Simulation summary

RbPb2O6I in Fm-3m, No. 225 by MACE-MPA-0 (machine-learned potential) => volume per atom 17.3 Å³/atom
SnZnO2 in P3m1, No. 156 by PBE+D3(BJ) => volume per atom 15.4 Å³/atom
trirutile ZnTa2O6 by GGA-PBE => volume per atom 11.9 Å³/atom; vs lab value: ZnTa2O6 (Pbcn): volume 11.32 Å³/atom (diffraction)
Mg2CdZnO4 in P4/mmm, No. 123 by SevenNet-l3i5 (machine-learned potential) => volume per atom 11.1 Å³/atom
hcp Li in P6_3/mmc, No. 194, -2% uniaxial strain parallel to [11-20] by PET-MAD-S 1.6 (machine-learned potential) => volume per atom 21.0 Å³/atom; vs lab value: unstrained Li (P63/mmc): volume 21.34 Å³/atom (78 K, diffraction)
VSn2S3Se3 in P3m1, -1.2% uniaxial strain along [1-100] by PBE+D3(BJ) => volume per atom 21.9 Å³/atom
ordered AlAs0.5Sb0.5 in R3m, No. 160, -3% uniaxial strain parallel to [0001] by MACE-MPA-0 (machine-learned potential) => volume per atom 26.0 Å³/atom
rutile RuO2 by r²SCAN => volume per atom 10.4 Å³/atom; vs lab value: volume 10.46 Å³/atom (diffraction)
ordered Mg0.5Zn0.5O in P-4m2, No. 115 by PET-OMat-S (machine-learned potential) => volume per atom 12.3 Å³/atom
hcp Ru by GFN1-xTB (tight binding) => volume per atom 14.1 Å³/atom; vs lab value: volume 13.55 Å³/atom (diffraction)
CoFe in R-3m by EAM (force field) => volume per atom 11.3 Å³/atom; vs lab value: CoFe (Pm-3m): volume 11.66 Å³/atom (diffraction)
GaAlB2N4 in P3m1, No. 156, (0001) in-plane biaxial strain of -0.75% by MACE-MPA-0 (machine-learned potential) => volume per atom 8.3 Å³/atom
RuCo4Si10 in I4/mmm, No. 139, (001) in-plane biaxial strain of +1% by PET-OMat-S (machine-learned potential) => volume per atom 13.4 Å³/atom
Ca6CN2Te in P4/mmm, No. 123 by MACE-MPA-0 (machine-learned potential) => volume per atom 21.1 Å³/atom
GeSi11 in Cm, No. 8, (001) in-plane biaxial strain of +2.4% by PET-MAD-S 1.6 (machine-learned potential) => volume per atom 21.0 Å³/atom
chalcopyrite CuGaSe2 in I-42d by r²SCAN => volume per atom 21.8 Å³/atom; vs lab value: volume 21.76 Å³/atom (293 K, diffraction)
Si2CGe in P-6m2, at 4 GPa by vdW-DF-cx => volume per atom 15.0 Å³/atom
ZnSiN2 in P3m1, No. 156 by MACE-MPA-0 (machine-learned potential) => volume per atom 10.9 Å³/atom
LaNi2P2 in I4/mmm, No. 139 by r²SCAN => volume per atom 15.5 Å³/atom; vs lab value: volume 15.47 Å³/atom (diffraction)
CuAu-ordered GaP0.5As0.5 in P-4m2, No. 115 by revPBE => volume per atom 23.0 Å³/atom
EuRh2Si in P63/mmc by PBE+U => volume per atom 17.8 Å³/atom
Ta2CSi in Pmmn, No. 59 by PET-MAD-S 1.6 (machine-learned potential) => volume per atom 13.8 Å³/atom
hexagonal diamond Sn in P6_3/mmc, No. 194 by DFT-LDA => volume per atom 32.9 Å³/atom; vs lab value: Sn (I41/amd): volume 27.05 Å³/atom (diffraction)
A15 Nb3Ir by r²SCAN => volume per atom 17.1 Å³/atom; vs lab value: volume 16.92 Å³/atom (diffraction)
HfWSe5 in Pmn2_1, No. 31, under 2.5 GPa pressure by GGA-PBE => volume per atom 29.3 Å³/atom
AlPb2NbO6 in I4mm, No. 107, Amm2 configuration, 100% heteroatomic pairs by GGA-PBE => volume per atom 12.4 Å³/atom
γ-MoC by GGA-PBEsol => volume per atom 10.1 Å³/atom
fluorite-type CoSi2, (001) in-plane biaxial strain of +2% by GGA-PBEsol => volume per atom 12.7 Å³/atom; vs lab value: unstrained CoSi2 (Fm-3m): volume 12.87 Å³/atom (diffraction)
RuCoAl2 in P2_1, No. 4, (100) in-plane biaxial strain of +3% by PET-OMAD-S (machine-learned potential) => volume per atom 13.2 Å³/atom
SnO2 in R32, No. 155 by rigid-ion Morse (force field) => volume per atom 29.0 Å³/atom; vs lab value: SnO2 (P42/mnm): volume 11.92 Å³/atom (diffraction)
Ti2ZrMoSi4 in Pm, No. 6 by GGA-PBE => volume per atom 15.4 Å³/atom
Hf2Zr4CB5 in P3m1, No. 156 by GGA-PBEsol => volume per atom 13.9 Å³/atom